Experiment gives Li2S (Fm-3m) a volume of 15.62 Å³/atom (diffraction). Within WC, Li2S in P63/mmc, no. 194 is found to have an average volume per atom of 14.0 Å³/atom.

CaCo6Sb3As in P-6m2, no. 187 was studied in PBE, where its lattice constant a equals 7.173 Å and its c equals 3.807 Å.

Ni3SO6 in R3 (spins alternating (10-10) planes) was studied in optB88-vdW, where its net magnetization equals 0.00 μB per atom.

Within MACE-MPA-0 (machine-learned potential), PdCo3 in Cmmm is found to have a lowest zone-center optical phonon frequency (negative if imaginary) of 67.79 cm-1.